DFT results

ZrW2 (space group Fd-3m); r²SCAN; volume: 18.5 Å³ per atom [experimental value: volume = 18.51 Å³/atom (diffraction)]
hexagonal CmHBr2 (space group #194); r2SCAN+rVV10; volume: 23.1 Å³ per atom
Cs3Au3Bi2 (space group R-3m); HSE06; theoretical band gap: 1.63 eV
hexagonal KZnP3O9 (space group #188); r2SCAN0; theoretical least direct gap: 8.19 eV; density: 3.07 g/cm³; energy above competing phases: 11 meV/atom
orthorhombic Li2FeCrO4 (space group #25); r2SCAN+U; volume: 8.9 Å³ per atom
Rb2AgVS4 (space group Fddd), start: HSE06; G₀W₀@HSE06; least direct gap by G0W0 from HSE06: 3.06 eV; excess of the least direct gap over the band gap by G0W0 from HSE06: 0.14 eV
monoclinic CaCo2O4 (space group #6); r2SCAN+rVV10; net moment: 0.00 μB per atom
tetragonal MgTiNi2Sb2 (space group #122); r²SCAN; energy of formation: -0.62 eV per atom
tetragonal AgPO3 (space group #80); PBE; energy of formation: -1.50 eV per atom
cubic Ni20Be3B6 (space group #225); r²SCAN; volume: 9.3 Å³ per atom
tetragonal Pt6Ge (space group #123), non-spin-polarized; r²SCAN; energy of formation: -0.16 eV per atom
monoclinic Ca5V4O9 (space group #12); PBEsol; volume: 11.5 Å³ per atom